{"formula": "InSn3", "sg": "I4/mmm", "xc": "r²SCAN", "formation energy [eV/atom]": 0.17}
{"formula": "GdCuAl3", "sg": "I4mm", "xc": "r²SCAN", "formation energy [eV/atom]": -0.48}
{"formula": "LuNiSi2", "sg": "Cmcm, orthorhombic", "xc": "r²SCAN", "formation energy [eV/atom]": -0.81}
{"formula": "Ni2MnGa", "sg": "I4/mmm, tetragonal", "xc": "r²SCAN+rVV10", "formation energy [eV/atom]": -0.40, "measured": "Ni2MnGa (Fm-3m): formation enthalpy -119.2 kJ/mol (298 K, direct reaction calorimetry)"}
{"formula": "Sc3In2Se6", "sg": "C2/m, monoclinic", "xc": "r²SCAN+rVV10", "formation energy [eV/atom]": -1.46}
{"formula": "Mg2CdSe3", "sg": "Cmc21, orthorhombic", "xc": "r²SCAN+rVV10", "formation energy [eV/atom]": -1.21}
{"formula": "Zn2SiTe4", "sg": "I-42m, tetragonal", "xc": "HSEsol", "formation energy [eV/atom]": -0.36}
{"formula": "alpha-copper metavanadate", "sg": "P-1, triclinic", "xc": "r²SCAN+U+rVV10", "formation energy [eV/atom]": -1.98}
{"formula": "Ba3Ga4O9", "sg": "P-1", "xc": "r²SCAN+rVV10", "formation energy [eV/atom]": -2.57}
{"formula": "Mg2In2Se4S", "sg": "P-3m1", "xc": "HSEsol", "formation energy [eV/atom]": -1.01}
{"formula": "TaAl5", "sg": "P4/nmm, tetragonal", "xc": "rev-vdW-DF2", "formation energy [eV/atom]": -0.17}
{"formula": "beta-K2Hg3Ge2S8", "xc": "r²SCAN+rVV10", "formation energy [eV/atom]": -0.66}
{"formula": "Sc2CoIn", "sg": "P4/mmm, tetragonal", "xc": "r²SCAN+rVV10", "formation energy [eV/atom]": -0.47}
{"formula": "CuAl2AsSe2", "sg": "I-4m2, tetragonal", "xc": "r²SCAN+rVV10", "formation energy [eV/atom]": -0.68}
{"formula": "InSe", "sg": "I4/mmm", "xc": "HSE06+D3", "formation energy [eV/atom]": -0.58, "measured": "InSe (rhombohedral, R3m): formation enthalpy -118 kJ/mol (298 K)"}
{"formula": "BaPb6Sn2", "sg": "Immm, orthorhombic", "xc": "r²SCAN", "formation energy [eV/atom]": -0.12}
{"formula": "LiTi3O6", "sg": "C2/m, monoclinic", "xc": "r²SCAN", "formation energy [eV/atom]": -3.16}
{"formula": "Na5Fe3As2O10", "sg": "P1, triclinic", "xc": "r²SCAN+U", "formation energy [eV/atom]": -1.64}
{"formula": "Rb2Sn2O3", "sg": "Pnma", "xc": "r²SCAN+rVV10", "formation energy [eV/atom]": -1.60}
{"formula": "Y3IrO", "sg": "Cmcm, orthorhombic", "xc": "r²SCAN", "formation energy [eV/atom]": -1.68}
{"formula": "Y4As3", "sg": "R-3m, rhombohedral", "xc": "rev-vdW-DF2", "formation energy [eV/atom]": -1.35}
{"formula": "La3Si2", "sg": "P4/mbm, tetragonal", "xc": "r²SCAN+rVV10", "formation energy [eV/atom]": -0.71}
{"formula": "ScIr3B2", "sg": "P6/mmm, hexagonal", "xc": "r²SCAN", "formation energy [eV/atom]": -0.69}
{"formula": "CoSn4", "sg": "P4/nbm, tetragonal", "xc": "r²SCAN+rVV10", "formation energy [eV/atom]": 0.05}
{"formula": "Bi2Ga4O9", "sg": "Pbam", "xc": "r²SCAN", "formation energy [eV/atom]": -1.82}
{"formula": "CuMgO2", "sg": "C2/m, monoclinic", "xc": "r²SCAN", "formation energy [eV/atom]": -1.82}